First-principles data

Within DFT-r2SCAN, an O vacancy near the interface of amorphous HfO2 on amorphous SiO2 (1.5 Å into the amorphous SiO2 from interface 1, total charge +2, reaction: H in the O vacancy + H on a nearby anion → the vacancy + H2) (remark: one path at one site in one model; more than one step, with one saddle converged; the reactants have a lower arrangement; only H's modes are counted; not checked against measurements) is found to have a change in forward barrier height due to zero-point energy, for hydrogen of -0.115 eV, a ΔZPE of the forward barrier for D of -0.082 eV, a zero-point vibrational energy correction to the reverse activation barrier, ordinary hydrogen (¹H) of 0.071 eV, a change in reverse barrier height due to zero-point energy, D case of 0.050 eV, a ZPE(final state) − ZPE(initial state), H isotope of -0.186 eV and a ZPE correction to the reaction energy (D) of -0.131 eV.

CHCHCCHO(a) → CHCHCCO(a) + H(a) on the Ru(10-15) facet was studied in harmonic transition-state theory on rev-vdW-DF2 (remark: this method missed its lab check on barriers), where its log10(k<sub>f</sub>/s⁻¹) at 200 °C equals 7.3, its log10(k<sub>f</sub>/s⁻¹) at 300 °C equals 8.3, its log10(k<sub>f</sub>/s⁻¹) at 400 °C equals 9.1 and its log₁₀(k_−1/s⁻¹), reverse step, per site with θ = 1 for each reacting adsorbate, T = 300 °C equals 6.1.

Within DFT-r2SCAN, an In atom (neighbours O at 2.02, 2.07, 2.10 and 2.10 Å; nearest metal Ga at 3.13 Å; 2.7 Å from the defect) at an O vacancy (charge +2; the missing O was bonded to 3 In; nearest metals In at 2.6 Å, In at 2.6 Å, In at 2.7 Å, In at 3.1 Å and In at 3.5 Å) in amorphous In-Ga-Zn oxide (In:Ga:Zn = 3:1:1) (remark: not checked against measurements; a learned potential made the glass; without the cell's charged background, about 0.2 eV higher per unit of positive charge; with the core hole its sign may differ) is found to have an initial-state ΔBE(In 1s) vs. the In mean in the defect-free film of 0.75 eV and an In 1s BE shift (initial state only, same atom, defective minus pristine) of 0.91 eV.

An In atom (bonded to 6 O; 3.66 Å from the defect) at an O vacancy holding one H (charge +1; as H on metal; the missing O was bonded to 1 In and 2 Ga; nearest metals Ga at 1.7 Å, In at 2.0 Å, Ga at 2.8 Å, Ga at 2.9 Å and Ga at 3.3 Å) in amorphous In-Ga-Zn oxide (In:Ga:Zn = 2:3:1) was studied in DFT-r2SCAN (remark: such values missed their lab check, which had only other elements; a learned potential made the glass), where its ¹¹⁵In quadrupole coupling C_Q (eQV_zz/h) equals 350 MHz and its electric-field-gradient (EFG) asymmetry η equals 0.37.

Within optB88-vdW//rev-vdW-DF2, PF<sub>2</sub>(a) → PF(a) + F(a) on the Ir(111) facet (remark: not checked against measurements) is found to have an energy change of the surface reaction, each species adsorbed on its own of 0.60 eV.

An N atom (bonded to 2 C and Si) of intact adsorbed SiH(NMe2)3 on bare CoSi2(111), ending in a Si-Co-Si trilayer (coverage 0.91 per nm²) was studied in r2SCAN ΔSCF on r2SCAN+rVV10 geometries (remark: not checked against measurements; at best metastable, as a reacted form is lower), where its initial-state part of the N 1s shift (relative to N bonded to 2 C and Si in gaseous SiH(NMe2)3, after adding the adsorbate-free surface's work function) equals 3.02 eV.

An O atom (of a hydroxyl; neighbours Zn at 2.09 Å (which has 4 O), In at 2.32 Å (6 O), In at 2.39 Å (5 O); H at 0.968 Å; 0.97 Å from the defect) at interstitial H (charge +1; as a hydroxyl; nearest metals Zn at 2.6 Å, In at 2.7 Å, In at 2.7 Å, In at 2.9 Å and Zn at 2.9 Å) in amorphous multicomponent oxide with In, Ga and Zn cations in a mole ratio of 5:1:6 (broadening of 1 eV, energy axis shifted so the ZnO peak matches experiment) was studied in LAK with a full core hole on r2SCAN geometries (remark: not checked against measurements; a learned potential made the glass), where its σ<sub>peak</sub> (O K-edge absorption, 1st of 3 peaks) equals 1.32 Mb, its maximum cross-section σ<sub>max</sub> of O K-edge absorption peak 2 of 3 equals 0.76 Mb and its σ<sub>abs</sub> at the 3rd of 3 O K-edge peaks equals 0.70 Mb.

cleavage of the Si–O bond in Si(CH<sub>3</sub>)<sub>3</sub>-OSiH<sub>3</sub>, a molecular model of low-k organosilicate glass, by aqueous HF + H<sub>3</sub>O⁺ (3 extra explicit H2O, [preassociated etchant] = 1 M, direct route, no adduct) was studied in LC-ωPBE-D3(BJ)/SMD//B3LYP-D4 (remark: this method missed its lab check), where its Gibbs energy change ΔG for forming the prereaction complex from the separated reactants at 25 °C equals 23.2 kJ/mol, its Gibbs free energy of the transition state (Si–F formation, Si–O cleavage, 3 H transfers) relative to the separated reactants at 25 °C equals 83.8 kJ/mol and its Gibbs free energy of the product complex relative to the separated reactants at 25 °C equals 14.2 kJ/mol.

Within ωB97M-V//r2SCAN+rVV10, the reaction O-H* + SiHCl3 → O-SiHCl2* + HCl on amorphous Si<sub>2</sub>N<sub>2</sub>O substrate exposing 1.7 NH<sub>2</sub>, 3.4 OH and 3.4 NH sites per square nanometer (slab cell with a surface area of 1.18 nm²) (remark: not checked against measurements; its edge-sharing tetrahedra may be unusually reactive; one patch of a glass that a learned potential made; the slab has a lower form) is found to have a ΔE, separated reactants → separated products of -0.62 eV.

the elementary step HF* → F* + H* on the Si-terminated (011) facet of IrSi (indexed in the cell with b < a < c) was studied in RPBE//rev-vdW-DF2, where its activation barrier relative to the adsorbed reactant equals 0.29 eV and its E<sub>TS</sub> − E(gas-phase reactant) equals 0.16 eV.

Within r2SCAN+rVV10, the 8-cation-layer α-Al<sub>2</sub>O<sub>3</sub>(01-12) slab (corundum, R-3c) in vacuum (1 adsorbed HF per face per 24 Å² surface unit cell, indices based on a 4.8 × 4.8 × 13.0 Å unit cell) (remark: not checked against measurements) is found to have a surface stress f along the 4.75 Å cell axis (f > 0 for tension) of 1.43 N/m, a surface stress τ transverse to the 4.75 Å unit-cell edge (τ > 0 tensile) of 1.53 N/m and a shear surface stress abs(f<sub>12</sub>) (axis 1 along the 4.75 Å lattice vector) of 0.00 N/m.

Within RPBE//rev-vdW-DF2, the loss of one Cl atom from adsorbed Ti(NH)Cl<sub>3</sub> to the N/Ti-terminated TiN(100) surface, leaving Ti(NH)Cl<sub>2</sub>* and Cl* (remark: this method puts whole depositions too far uphill) is found to have an energy change of the surface reaction, each species adsorbed on its own of 0.33 eV.

In experiments on Ga3Ni5 (Cmmm), a = 6.72, b = 7.53, c = 3.77 Å (diffraction, on the paper's own axes). Within DFT-PBEsol, Ga<sub>3</sub>Ni<sub>5</sub> in Cmmm (a < b setting) is found to have an a of 6.6695 Å, a lattice constant b of 7.4281 Å and a lattice constant c of 3.6923 Å.

Within DFT-r2SCAN, Pt<sub>9</sub>Sc<sub>5</sub>Si<sub>7</sub> in P-6 (r2SCAN-relaxed structure) is found to have a (ρ₀λ)_a, constant mean free path of 101 ×10⁻¹⁶ Ω m², a ρ₀λ product along c (constant mean free path approximation) of 42.5 ×10⁻¹⁶ Ω m² and a resistivity-mean free path product ρλ in the constant-λ approximation (from the orientationally averaged conductivity) of 69.4 ×10⁻¹⁶ Ω m².

The reaction O-H* + HfCp(NMe2)3 → O-Hf(C5H5)(NMe2)2* + HNMe2 (HfCp(NMe2)3 = (cyclopentadienyl)tris(dimethylamido)hafnium) at a full inhibitor layer of trimethoxy(propyl)silane (bound by Si(nPr)(OMe)3 + H* → SiC5H13O2* + CH4O; 2.8 per nm²), less one molecule per cell, on amorphous SiO<sub>2</sub> film surface with an areal OH density of 4.1/nm² (10 Pa gas pressure, 1.45 nm² cell) was studied in transition-state theory on rev-vdW-DF2//r2SCAN+rVV10 (remark: not checked against measurements; from a constrained structure, not a true saddle; one patch of a glass that a learned potential made; the slab has a lower form; the top may be a constrained point on the way into the layer; with estimated vibrations), where its log10 of the site-normalised net rate (s⁻¹) at 150 °C, parallel reactions not considered equals -12.0, its log10 of the site-normalised net rate (s⁻¹) at 250 °C, parallel reactions not considered equals -10.7 and its log10 of the site-normalised net rate (s⁻¹) at 350 °C, parallel reactions not considered equals -9.8.

Within transition-state theory on PBEsol with r2SCAN+rVV10's prefactor, an isolated Cu adatom on Mo(110) under 3% biaxial compressive strain (remark: not checked against measurements) is found to have a site-to-site jump frequency per path along the easiest direction at 25 °C of 6.2e+07 s⁻¹, a site-to-site jump frequency per path along the easiest direction at 100 °C of 4.5e+08 s⁻¹, a site-to-site jump frequency per path along the easiest direction at 250 °C of 4.3e+09 s⁻¹ and a site-to-site jump frequency per path along the easiest direction at 400 °C of 1.5e+10 s⁻¹.

an isolated pair of neutral Ca atoms (lowest electronic state found) was studied in scalar-relativistic r2SCAN, where its HOMO energy at 3 Å equals -3.01 eV, its HOMO energy at 3.25 Å equals -2.75 eV, its HOMO energy at 3.5 Å equals -3.15 eV and its HOMO energy at 3.75 Å equals -3.22 eV.

Within rev-vdW-DF2//r2SCAN+rVV10, the etch step NF3(g) → F (on 1 W) + NF2 (on 1 W) (NF3 breaking its N-F bond) on W (110) surface, no adsorbates (A = 1.13 nm² per surface cell) (remark: not checked against measurements) is found to have an activation barrier relative to the adsorbed state of -0.02 eV, a ΔE<sub>TS</sub> (relative to the separated reactants) of -0.40 eV, a reverse activation barrier, E<sub>a</sub>,rev of 3.52 eV and an effective barrier, defined as the largest rise from any state to a later state of 0.00 eV.

Within optB88-vdW//rev-vdW-DF2, CH<sub>2</sub>CH* → CH<sub>2</sub>* + CH* on Al/Rh-terminated RhAl(110) (remark: not checked against measurements) is found to have an energy change of the surface reaction, each species adsorbed on its own of 0.99 eV.

the electron-attachment-induced fragmentation of vapor-phase SiHClI into SiHI⁻ and neutral Cl was studied in CCSD(T)//ωB97X-D3(BJ) (remark: not checked against measurements), where its 0 K thermochemical threshold energy equals 1.77 eV.

Within HSE06 on r2SCAN geometries, an H atom (of a hydroxyl; nearest O at 0.975 and 2.47 Å; its O has Ga at 1.91 Å (which has 4 O), Ga at 2.02 Å (4 O)) at an O vacancy holding two H (charge +2; as one H on metal and a hydroxyl; the missing O was bonded to 3 Ga; nearest metals Ga at 1.6 Å, Ga at 2.0 Å, Ga at 2.7 Å, Ga at 3.4 Å and Ga at 3.4 Å) in non-crystalline Ga-Zn oxide of metal composition Ga:Zn = 2:1 (remark: such values missed their lab check, which had only other elements; a learned potential made the glass; includes a lasting rearrangement of the glass) is found to have a ²H quadrupole coupling constant C_Q of 0.272 MHz and an electric-field-gradient (EFG) asymmetry η of 0.04.

monoclinic (P21/c) ZrO2 with Ba on 3.12% of the cation sites and compensating vacancies on 1.56% of the O sites (clamped to the polar phase's (001) plane at -1% biaxial strain, in its own lowest orientation, one quasi-random Zr31BaO63 cell) was studied in r2SCAN+rVV10, where its mean net Bader charge of Ba equals 1.53 e, its mean net Bader charge of Zr equals 2.67 e and its mean net Bader charge of O equals -1.34 e.

Within DFT-r2SCAN, an In atom (bonded to 5 O; 3.96 Å from the defect) at interstitial H (charge +1; as a hydroxyl; nearest metals Zn at 2.4 Å, Zn at 2.5 Å, Zn at 2.5 Å, Zn at 2.6 Å and Zn at 2.7 Å) in amorphous In-Zn oxide (In:Zn = 1:5) (remark: such values missed their lab check, which had only other elements; a learned potential made the glass; includes a lasting rearrangement of the glass) is found to have a ¹¹⁵In quadrupole coupling C_Q (eQV_zz/h) of -239 MHz and an electric-field-gradient (EFG) asymmetry η of 0.53.

gaseous CrBr3 (name: chromium tribromide) was studied in ωB97M-V//ωB97X-D3(BJ) (remark: not checked against measurements; unsure, as CCSD(T) disagrees; a ground state's spin is unsure; spin-contaminated), where its adiabatic ionisation energy equals 10.02 eV.

Within B3LYP-D4/C-PCM, the aqueous cleavage of the Zr-O bond of Zr(OH)3-OSi(OH)3 (a cluster model of a silicate of Zr) by HF (3 further explicit waters, etchant at 1 mol/L, a path on which the metal first binds the new group) (remark: this method missed its lab check; the metal has fewer neighbors than in many solids, so may react far more easily than its film; the metal may hold too few waters; ωB97M-V's barriers on metals are below measured ones; forms with a further bridge, which can be much lower, were left out) is found to have a free energy rise between the two structures that determine the ωB97M-V barrier (25 °C) of 56.7 kJ/mol.

Within transition-state theory on r2SCAN+rVV10, a single Cu adatom at an A-type step on Cu(111) with Ge in every other edge site (remark: this method missed its lab check on barriers; the added element's arrangement is assumed; only a scale, as the barrier is under 3 kT) is found to have an on-terrace surface-diffusion hopping rate per path at 100 °C of 1.1e+11 s⁻¹, an on-terrace surface-diffusion hopping rate per path at 250 °C of 2.6e+11 s⁻¹ and an on-terrace surface-diffusion hopping rate per path at 400 °C of 4.1e+11 s⁻¹.

Within r2SCAN+rVV10, pseudomorphic Nb on bare TaC(100) (remark: this method missed its lab check on wetting; a stack has a lower form in a 2×2 cell) is found to have a ΔE per atom for adding monolayer 2 from unstrained bulk metal of 0.19 eV and a ΔE per atom for adding monolayer 3 from unstrained bulk metal of -0.25 eV.

Within transition-state theory on r2SCAN+rVV10, the reaction O-H* + HfCp2Me2 → O-Hf(C5H5)2Me* + CH4 (HfCp2Me2 = bis(cyclopentadienyl)dimethylhafnium) at a full inhibitor layer of (dimethylamino)trimethylsilane (bound by SiMe3(NMe2) + H* → SiC3H9* + C2H7N; 2.5 per nm²) on amorphous HfO<sub>2</sub> film surface with an areal OH density of 6.7/nm² (10 Pa gas pressure, 1.19 nm² cell) (remark: not checked against measurements; one patch of a glass that a learned potential made; with estimated vibrations) is found to have an Arrhenius activation energy E<sub>a</sub> with the adsorbed state as initial state, T = 250 °C of 2.10 eV, a log10 of the prefactor of the reaction from the adsorbed state in s⁻¹ at 250 °C of 11.3, a log10[k(250 °C)/s⁻¹] for the adsorbed precursor state reacting of -8.9, a log10(k<sub>rev</sub>/s⁻¹) at 250 °C of -10.1, a −k<sub>B</sub> d ln k<sub>des</sub>/d(1/T) of the gaseous product at 250 °C of 0.05 eV and a log10(A<sub>des</sub> / s⁻¹) for the gaseous product at 250 °C of 12.9.

H⁺ release by C<sub>3</sub>H<sub>8</sub>NO<sub>2</sub>⁺ in water to form its conjugate base C<sub>3</sub>H<sub>7</sub>NO<sub>2</sub> (ligand, in any protonation state: β-alaninate) was studied in r2SCAN-D4/SMD//B3LYP-D4 with no outer waters and a literature proton hydration energy (remark: the same calculation in ωB97M-V/SMD missed its lab check; the method's mean absolute error on like measurements is 3.4 log units), where its negative base-10 logarithm of the acid dissociation constant at 25 °C equals 4.5.

Within optB86b-vdW on r2SCAN geometries, substitutional Ta in Zr in P6<sub>3</sub>/mmc (remark: not checked against measurements) is found to have a solution energy of Ta relative to bulk Ta of 0.64 eV.

the loss of one H atom from adsorbed CH<sub>2</sub>NH<sub>2</sub> to the Al/Co-terminated CoAl(110) surface, leaving CHNH<sub>2</sub>* and H* was studied in harmonic transition-state theory on rev-vdW-DF2 (remark: this method missed its lab check on barriers), where its log10(k<sub>f</sub>/s⁻¹) at 200 °C equals 11.9, its log10(k<sub>f</sub>/s⁻¹) at 300 °C equals 12.1, its log10(k<sub>f</sub>/s⁻¹) at 400 °C equals 12.3 and its log₁₀(k_−1/s⁻¹), reverse step, per site with θ = 1 for each reacting adsorbate, T = 300 °C equals 8.2.

the electron-induced dipolar dissociation of gaseous MoOF into O⁻ and MoF⁺ was studied in B2GP-PLYP-D3(BJ)//ωB97X-D3(BJ) (remark: not checked against measurements), where its 0 K thermochemical threshold energy equals 13.20 eV.